## LaNaO₄Sn in #129
MACE-MPA-0 (machine-learned potential) results
shear modulus (Hill average): 35.14 GPa
Young's modulus (Hill average): 94.54 GPa
elastic constant C11: 161.8 GPa
elastic constant C12: 45.19 GPa
elastic constant C13: 88.38 GPa
elastic constant C33: 158.8 GPa

## ordered Mg₀.₂₅Cd₀.₂₅Zn₀.₅Se₀.₇₅S₀.₂₅ in #8
CAM-B3LYP results
shear modulus (Hill average): 25.96 GPa
Young's modulus (Hill average): 68.08 GPa
highest zone-centre vibration of the computed cell: 336.1 cm⁻¹
energy of mixing from MgCdZn2Se4 and MgCdZn2S4 in the I-42m structure: 4.396 meV/atom
Poisson's ratio (Hill average): 0.311
longitudinal speed of sound in a polycrystal: 4.560 km/s

## ordered Mg₀.₅Cd₀.₅AgScTe₃ in #1
r2SCAN results
volume: 34.3 Å³ per atom

## AgGaTe2 in I-42d
PBEsol results
remark: doubtful
volume: 29.8 Å³ per atom
expt.: volume = 29.51 Å³/atom (diffraction)